Calculated properties

1. rhombohedral SrTe (No. 160): DFT-PBEsol calculated band gap 1.67 eV [expt.: SrTe (Fm-3m): smallest direct gap 3.6 eV (optical spectroscopy)]
2. tetragonal Ta2NbPt (No. 123): r2SCAN+SOC calculated band gap 0.00 eV